r²SCAN+rVV10 predicts that CaHgCl4 (P2_1/c) has a theoretical least direct gap of 2.43 eV.

HSE06 gives MgH2 (Pa-3) a theoretical least direct gap of 4.35 eV.

HSE06 predicts that LiY3SiSe6S (P6_3) has a theoretical least direct gap of 2.89 eV.

HSE06+D3 predicts that Cd5Zr2S4Cl10 (P-3m1) has a theoretical least direct gap of 2.65 eV, a density of 4.12 g/cm³ and an energy above competing phases of 23 meV/atom.

HSE06 gives double perovskite Ba2ScTaO6 (Fm-3m) a theoretical least direct gap of 4.68 eV. Experimentally, it has a band gap of 4.66 eV (powder, diffuse reflectance).

HSE06 gives PdTiS2 (P3m1) a theoretical least direct gap of 0.65 eV.

HSE06 predicts that PbBrCl3 (P2_1/c) has a theoretical least direct gap of 3.20 eV.

r²SCAN+rVV10 predicts that cesium hafnium iodide (Fm-3m) has a theoretical least direct gap of 2.43 eV.

HSE06 predicts that Sr3AsN (Cmcm) has a theoretical least direct gap of 0.56 eV.

HSE06 gives indium(I) tetrafluoroborate (P4/nmm) a theoretical least direct gap of 5.50 eV.

r²SCANh predicts that NaCa3NbN4 (P-1) has a theoretical least direct gap of 2.72 eV and a density of 3.34 g/cm³.

HSE06 gives chalcopyrite CuGaS2 (I-42d) a theoretical least direct gap of 2.15 eV, a density of 4.33 g/cm³ and an energy above competing phases of -103 meV/atom. In the lab, it shows a band gap of 2.5 eV (chalcopyrite) and a density of 4.35 g/cm³ (gallite, calculated from X-ray cell).

r²SCAN+D4 predicts that HgAs2Br4 (P-1) has a theoretical least direct gap of 1.53 eV.

HSE06 predicts that BaBiO2Cl (Cmcm) has a theoretical least direct gap of 4.36 eV. Measurements on it find a band gap of 3.71 eV (powder, UV-vis diffuse reflectance).

HSE06 gives La4O4Se3 (Amm2) a theoretical least direct gap of 2.27 eV. As measured, it has a band gap of 1.9 eV (powder, diffuse reflectance).

HSE06 gives TlWSbO6 (Ima2) a theoretical least direct gap of 4.36 eV.

HSE06 gives vanadium dioxyfluoride (Cc) a theoretical least direct gap of 3.33 eV.

HSE06 gives Ge2ON2 (Pbcn) a theoretical least direct gap of 4.41 eV.

HSE06 predicts that Ti3Sn4Ge2F24 (C2) has a theoretical least direct gap of 4.18 eV.

HSE06 gives lithium tetrabromoaluminate (P2_1/m) a theoretical least direct gap of 5.85 eV.

HSE06 gives lead titanate (Amm2) a theoretical least direct gap of 3.66 eV.

HSE06 gives NbS2I2 (P-1) a theoretical least direct gap of 2.25 eV.

HSE06 gives Na2Sb2B2O7 (P-3m1) a theoretical least direct gap of 4.21 eV.

HSE06 gives CsAuS (Cmcm) a theoretical least direct gap of 2.97 eV.

HSE06 gives zirconyl sulfate (C2/c) a theoretical least direct gap of 5.17 eV.

r2SCAN gives Sr2ScAsS2 (I4/mmm) a theoretical least direct gap of 0.50 eV.

r²SCAN+rVV10 gives K2LaClF4 (P4/mmm) a theoretical least direct gap of 5.72 eV.

HSE06 gives Li2TiN2 (I-42d) a theoretical least direct gap of 4.02 eV.

HSE06 predicts that K4HgP2 (R-3m) has a theoretical least direct gap of 1.77 eV and a theoretical band gap with spin-orbit coupling of 1.70 eV.

HSE06 gives Cs2VOF5 (Cm) a theoretical least direct gap of 4.90 eV.

HSE06 predicts that ScGe2F7 (C2) has a theoretical least direct gap of 6.12 eV.

vdW-DF-cx predicts that ordered AgBr0.5Cl0.5 (R-3m) has a theoretical least direct gap of 0.63 eV.